## monoclinic Ag$_{2}$NiSr$_{8}$ (space group C2/m)
r2SCAN+rVV10 results
formation energy: -0.02 eV/atom

## tetragonal Y$_{5}$SiSe$_{4}$ (space group I4/m)
r2SCAN results
formation energy: -1.88 eV/atom

## Mn2Pd3Ge (space group C2/m)
r2SCAN results
formation energy: -0.45 eV/atom

## tetragonal TmTe$_{2}$ (space group P4/nmm)
r2SCAN+rVV10 results
formation energy: -1.29 eV/atom

## CaYSb (space group I4/mmm)
r2SCAN+rVV10 results
formation energy: -0.96 eV/atom

## K2MoO4 (space group C2/m)
r2SCAN results
formation energy: -2.28 eV/atom
measured: formation enthalpy = -1498 kJ/mol, or -2.218 eV/atom (298.15 K)

## cubic ReYbSr$_{2}$O$_{6}$ (space group Fm-3m)
r2SCAN results
formation energy: -2.79 eV/atom

## monoclinic In$_{2}$ZnPd$_{8}$ (space group C2/m)
r2SCAN results
formation energy: -0.43 eV/atom